DFT results

When AuCu(110) in #141 (d_slab = 12.0 Å) is calculated with HSE06, the density of states within about 0.2 eV of the Fermi level is 0.215 states/eV per atom.

When C4Mo2NbTa in #8 is calculated with r2SCAN, the density is 9.754 g/cm³, the mean distance to the nearest neighbour is 2.191 Å, the mean distance from Ta to its 6 nearest neighbours is 2.240 Å and the mean distance from Mo to its 6 nearest neighbours is 2.222 Å.

Experimentally, undoped NiO (R-3m) has a band gap of 3.5 eV (4 K, optical reflectivity). When S substituting for O in NiO in R-3m (1 in 14) is calculated with CAM-B3LYP (remark: doubtful: the step to a band edge, which was taken from another method's bands, may not hold here), the theoretical widest gap near the Fermi level is 6.891 eV and the theoretical gap between filled and empty levels is 6.891 eV.

We ran LDA on Ge2LaMgPt in #119 and found that its density of states within about 0.4 eV of the Fermi level is 0.268 states/eV per atom.

When AsCSc3(100) in #63 (d_slab = 3.5 Å) is calculated with r2SCAN+SOC (remark: doubtful: it includes the strain energy of another functional's geometry), the surface energy is 1.37 J/m².

We ran HSE06 on the neutral Va(Ru) defect in filled skutterudite P12Ru4Th (34-atom cell, chemical potentials of the pure elements) (remark: doubtful: it includes the strain energy of another functional's geometry) and found that its formation energy is 6.89 eV.

When a neutral H interstitial in Ag4SnBi in F-43m (24-atom cell) is calculated with LDA, the density of states within about 0.4 eV of the Fermi level is 0.318 states/eV per atom.

When the Au(Zn) defect in HgSSeZn in #8 (-3% biaxial strain in the (10-10) plane (indexed on the ordered cell), 12.5% Au doping) is calculated with HSE06, the theoretical widest gap near the Fermi level is 0.835 eV and the theoretical gap between filled and empty levels is 0.000 eV.

We ran rMS-RPBEl on a neutral C vacancy (site 2 of 2) in Nb8RuAl3C4 in Imm2 (32-atom cell) and found that its density of states within about 0.4 eV of the Fermi level is 0.497 states/eV per atom.

When SSeW3 in #63 is calculated with r2SCAN+rVV10, the density is 12.67 g/cm³, the mean distance to the nearest neighbour is 2.539 Å, the lattice constant a is 4.195 Å, the lattice constant b is 19.72 Å, the lattice constant c is 4.200 Å and the mean distance from S to its 4 nearest neighbours is 2.414 Å.

When Ir4Ru5(100) in #139 (d_slab = 16.1 Å) is calculated with SG4, the density of states within about 0.2 eV of the Fermi level is 1.128 states/eV per atom.

When the neutral Ag(i) defect in AgO2Rb in #47 (32-atom supercell) is calculated with r2SCAN, the net spin moment of the cell is 1 μB and the largest spin moment on one atom is 0.091 μB.

When the neutral Va(Mo) defect (site 1 of 2) in a sheet of Mo2S6Ta (27-atom supercell) is calculated with r2SCAN, the density of states within about 0.4 eV of the Fermi level is 0.453 states/eV per atom.

When GeSi2Ta3Zr3 in #189 is calculated with PET-OMAD-S (machine-learned potential), the shear modulus (Hill average) is 72.21 GPa, the Young's modulus (Hill average) is 188.0 GPa, the elastic constant C11 is 266.2 GPa, the elastic constant C12 is 112.9 GPa, the elastic constant C13 is 122.7 GPa and the elastic constant C33 is 189.1 GPa.

We ran r2SCAN on the (110) surface of CV2 in Pbcn (3.5 Å film) and found that its work function is 3.49 eV.

When the neutral La(Mg) defect in CuGaLaMg in #216 (32-atom supercell) is calculated with HSE06, the density of states within about 0.4 eV of the Fermi level is 0.379 states/eV per atom.

We ran LDA on the (100) surface of SrLaAgSe3 in P21/m (7.6 Å film) (remark: doubtful: it includes the strain energy of another functional's geometry) and found that its surface energy is 0.82 J/m².

We ran HSE06 on the neutral Va(Y) defect in PtRhSi2Y in #129 (40-atom cell, chemical potentials of the pure elements) (remark: doubtful: it includes the strain energy of another functional's geometry) and found that its formation energy is 4.63 eV.

We ran r2SCAN on a (100) film of Ru2Si2Yb (t ≈ 8 Å, outermost Ru atoms replaced with Fe) (remark: 4f moments left out) and found that its spin polarisation near the Fermi level is -36.51 % and its largest spin moment on one atom is 2.585 μB.

We ran r2SCAN on the neutral Mn(Mg) defect in a sheet of Cl6Mg2Mn (27-atom supercell) and found that its net spin moment of the cell is 20 μB and its largest spin moment on one atom is 4.571 μB.

We ran r2SCAN+SOC on the neutral Ti(Sb) defect (next to 3 Ti and 3 Zr) in As2Sb2TiZr3 in #156 (32-atom supercell) and found that its density of states within about 0.4 eV of the Fermi level is 0.584 states/eV per atom.

When NaAl11N12 in P1 (close pair) is calculated with PBEsol (remark: doubtful: the cell isn't fully relaxed), the net spin moment of the cell is 4 μB, the largest spin moment on one atom is 0.707 μB and the interaction energy of the pair (negative for attraction) is -0.322 eV.

When the Ge(As) defect in AsS4Sc4 in #87 (1-in-4 replacement) is calculated with HSEsol, the density of states within about 0.4 eV of the Fermi level is 0.226 states/eV per atom.

When the (100) surface of Mg3La2Co2 in C2/m (5.0 Å film) is calculated with BEEF-vdW, the density of states within about 0.2 eV of the Fermi level is 0.918 states/eV per atom and the largest spin moment on one atom is 0.000 μB.